Calculated properties

Calculations on Ir3Na5O12 (P-6) with r²SCAN yield a volume of 13.3 Å³/atom.
Calculations on CoAgLiF6 (Pc) with r²SCAN yield a largest altermagnetic splitting of 0.34 eV, a mean altermagnetic splitting of 0.055 eV and a lead of the best altermagnetic order over the best other of 6.6 meV per magnetic atom.
With GGA-PBE, we obtain for Cu (Fm-3m) a formation energy of 0.00 eV/atom.
Calculations on InBa3S4Cl (I4/mcm) with r2SCAN+rVV10 yield a volume of 27.9 Å³/atom. As measured, InBa3S4Cl (I4/mcm) has a volume of 27.93 Å³/atom (296 K, diffraction).
With GGA-PBE, we obtain for LiCuMn3S4 (Pban) a theoretical least direct gap of 1.00 eV.
Calculations on AcCl2F (P63/mmc) with rev-vdW-DF2 yield a volume of 25.7 Å³/atom.
With r2SCAN+U, we obtain for VB3O6 (P21/m) a volume of 11.4 Å³/atom.
With HSE06, we obtain for NaLi2NbO4 (I-42m) a theoretical band gap of 6.58 eV.
Calculations on MnTiP (Pnma) with GGA-PBE yield a net magnetic moment of 0.60 μB/atom.
Calculations on AlLiO2 (P63mc) with GGA-PBE yield a net magnetic moment of 0.00 μB/atom.
Calculations on CdV2O4 (Fd-3m) with GGA-PBE yield a largest atomic moment of 1.41 μB, a magnetisation of 0.00 T and a lead of parallel spins over the best other order of -30 meV per magnetic atom. Experiment gives CdV2O4 (I41/amd) an ordered moment of 1.19 μB (powder, for V).
With r²SCAN, we obtain for Pt2PaY (Pmmn) an energy above competing phases of -37 meV/atom and a states at Fermi level of 0.95 per eV per atom.